Calculated properties

TlH, two-dimensional crystal by revPBE → EA 3.82 eV
Sc₂Sb₂S₃Te₃ in No. 8, two-dimensional crystal, 1-layer by PBE+D3(BJ) (remark: doubtful) → EA 4.18 eV
InGaSSe, substitutional Te on the Se site (Te_Se) in a sheet, 1 in every 9 substituted by BLYP (remark: doubtful) → EA 4.56 eV
Al₂AsSb(112̄0) surface in No. 160, d_slab = 4.2 Å by HSE06@PBE → EA 3.40 eV
WMoSe₄ in No. 51, two-dimensional crystal, number of layers: 3 by DFT-LDA → EA 4.27 eV
In₂SeS in No. 156, two-dimensional crystal, number of layers: 2 by r2SCAN+D3(BJ) → EA 4.39 eV
Al₅InN₆(101̄0) surface in No. 157, d_slab = 9.6 Å by HSE06@PBE → EA 3.34 eV
ZrO2 in Pca21, (100) surface, 13.1 Å film by DFT (PBEsol) (remark: doubtful: the cells may differ in a second way, such as a distortion that only some of them made, so their differences needn't come from the stated change) → EA 3.70 eV; vs expt.: ZrO2 (phase not stated): electron affinity = 2.4 eV
BSbO4 in I-4, (100) surface, 12.0 Å film by DFT (PBEsol) → EA 4.31 eV
HfZrO4, (010) film, about 10 Å thick (on the ordered crystal's own axes), with Se for the outermost O by r2SCAN meta-GGA → EA 4.54 eV
MgZnO2, (001) film, about 11 Å thick by HSE06 hybrid DFT → EA 2.52 eV
GaSb(110) surface, d_slab = 8.6 Å by HSE06@PBE → EA 3.72 eV; vs expt.: electron affinity = 4.06 eV (single crystal, (110) face, photoelectric threshold minus gap)
B3 AlP(110) surface, d_slab = 5.8 Å by DFT (PBEsol) → EA 5.26 eV
Mo₄Se₇S in No. 160, two-dimensional crystal, 1-layer by DFT-LDA (remark: doubtful) → EA 4.27 eV
HfO₂(100) surface in No. 137, d_slab = 8.9 Å by r2SCAN meta-GGA → EA 1.58 eV; vs expt.: HfO2 (phase not stated): electron affinity = 2.7 eV
Si3CGe2 in I-4m2, (100) surface, 3.6 Å film by DFT (PBE) → EA 4.26 eV
BiSb₃Se₃Te₃ in No. 8, two-dimensional crystal, number of layers: 2 by HSE06@PBE (remark: doubtful) → EA 4.73 eV
LaSO(110) surface in No. 64, d_slab = 10.9 Å by DFT (PBE) → EA 1.90 eV
Ge₂BiSbTe₅(010) surface in No. 8, d_slab = 9.1 Å by DFT (PBEsol) → EA 4.35 eV
PbSnO₂ in No. 129, two-dimensional crystal, number of layers: 5 by HSE06@PBE (remark: doubtful) → EA 2.59 eV
BiSb₃Se₆, two-dimensional crystal by DFT-LDA → EA 5.00 eV
orthorhombic perovskite SrSnO₃(100) surface in No. 62, d_slab = 8.7 Å by DFT (PBE) → EA 4.61 eV
hexagonal MoTe₂, two-dimensional crystal, number of layers: 2 by rev-vdW-DF2 → EA 4.08 eV; vs expt.: MoTe2 (P63/mmc): electron affinity = 4.14 eV (film, 5.6 nm, UPS valence edge combined with the Tauc gap)
Li₃Cl₂I(100) surface in No. 139, d_slab = 5.8 Å by LAK (remark: doubtful: the cell's symmetry or starting geometry may have kept it from a lower structure) → EA 1.89 eV
In₂PAs(112̄0) surface in No. 156, d_slab = 6.3 Å by optB88-vdW → EA 4.17 eV
monoclinic GeAs, two-dimensional crystal, 1-layer by rev-vdW-DF2 → EA 3.99 eV
Zn5S4Se in Imm2, (100) surface, 5.7 Å film by DFT-LDA → EA 3.72 eV
AgGaO₂(112̄0) surface in No. 156, d_slab = 4.7 Å by DFT (PBE) → EA 4.99 eV
zinc-blende SiGe(110) surface, d_slab = 7.8 Å, hydrogen termination by DFT-LDA → EA 3.33 eV
CdSe, film with its surfaces parallel to the (101̄0) planes, ~15 Å thick by DFT (PBE) → EA 4.58 eV
α-quartz SiO₂(0001) surface, d_slab = 12.7 Å by DFT (PBEsol) → EA 4.60 eV; vs expt.: SiO2 (amorphous): electron affinity = 0.9 eV (300 K, approximate)
InGaAsSb(112̄0) surface in No. 160, d_slab = 6.6 Å by DFT-LDA → EA 4.69 eV